| crystal | symmetry | case | functional | remark | result |
|---|---|---|---|---|---|
| hexagonal AlGdO₃ | P6₃/mmc, hexagonal | - | PBEsol ΔSCF, scaled to measurement | - | estimated position of the lowest-energy 4f–5d absorption of trivalent cerium 3.03 eV |
| monoclinic TcMo₁₁Zr₅SbO₄₈ | Cm, monoclinic | - | r2SCAN+rVV10 | - | heat of formation -2.38 eV atom⁻¹ |
| hexagonal Ga₂W₄C₃ | P6̄m2, hexagonal | - | r2SCAN | - | theoretical E_gap 0.00 eV |
| hexagonal Ta₅CN₄(202̄3) | P6̄m2, hexagonal | - | r2SCAN | - | surface energy per unit area 3.00 J/m2 |
| orthorhombic SnRhF₇ | C222₁, orthorhombic | - | r2SCAN | - | net magnetic moment μ 0.00 μB per atom |
| monoclinic TaSeS₂ | P2₁/m, monoclinic | - | r2SCAN+D4 | - | net magnetic moment μ 0.00 μB per atom |
| monoclinic In₃TlK₂O₆ | C2/m, monoclinic | - | r2SCAN | - | heat of formation -1.65 eV atom⁻¹ |
| ScNbFeAl3 | R-3m | (11-20) surface | r2SCAN | - | surface energy per unit area 1.85 J/m2 |
| orthorhombic Ca₂CO₄(111) | Pnma, orthorhombic | - | r2SCAN | - | surface energy per unit area 0.66 J/m2 |
| tetragonal Bi₂Pd₁₅Y₃ | P4/mmm, tetragonal | - | r2SCAN | - | net magnetic moment μ 0.00 μB per atom |
| tetragonal Ni₄OF₆ | P4/mbm, tetragonal | - | r2SCAN+U | - | calculated density 4.19 g/cm3; E_compound − E_competing phases 69 meV/atom |
| tetragonal CdCaO₂ | I4₁/amd, tetragonal | vacancy on the oxygen sublattice (V_O) | the study of a defect in HSE06 (with r2SCAN's lattice and size correction) | - | HSE06 donor ionization energy 0.56 eV; ΔE between deepest V_anion level and nearest band edge (HSE06) 0.88 eV |
| LiSr2BiSe | P21/m | - | r2SCAN | - | ion-clamped dielectric constant (r²SCAN) 7.39 |
| triclinic ordered Cd₀.₂₅Zn₀.₇₅SnN₂ | P1, triclinic | - | HSE06 | - | theoretical E_gap 1.18 eV |
| RbPbF3 | Pnma | - | HSE06 | - | theoretical minimum direct energy gap 4.61 eV; calculated density 5.47 g/cm3; E_compound − E_competing phases 9 meV/atom |
| trigonal AgBa₂Li₂AsTe₂ | P3m1, trigonal | - | r2SCAN+rVV10 | - | heat of formation -1.27 eV atom⁻¹ |
| PbSn2O6 | P42/mnm | - | r2SCAN | - | heat of formation -1.56 eV atom⁻¹ |
| monoclinic SrBa₂As₂S₆ | Cc, monoclinic | - | HSE06 | - | theoretical minimum direct energy gap 3.12 eV |
| trigonal Pt₂Mn₇I₁₄(112̄1) | P3̄, trigonal | - | r2SCAN+U+rVV10 | perhaps lowered by a distortion | surface energy per unit area 0.24 J/m2 |
| BiCu2SbS4 | P21/m | (001) surface | r2SCAN+D4 | - | VBM depth below vacuum 4.41 eV |
| Ta3GaC2 | P63/mmc | (0001) surface | r2SCAN | on the Ta side of (0001), nearest to Ta | ΔE‡_diss(H₂O*, r²SCAN) 0.30 eV; r2SCAN saddle-point energy for H₂O dissociation -0.46 eV |
| NaTaO2 | P63/mmc | - | r2SCAN | - | net magnetic moment μ 0.00 μB per atom |
| GeSi2O6 | C2/c | - | r2SCAN+rVV10 | - | calculated density 3.09 g/cm3; E_compound − E_competing phases 63 meV/atom; crystal binding energy relative to isolated atoms 6.03 eV atom⁻¹ |
| tetragonal WTi₃Ge₄Sb₄ | P4/nmm, tetragonal | - | r2SCAN | with spin-orbit coupling | E_compound − E_competing phases 72 meV/atom |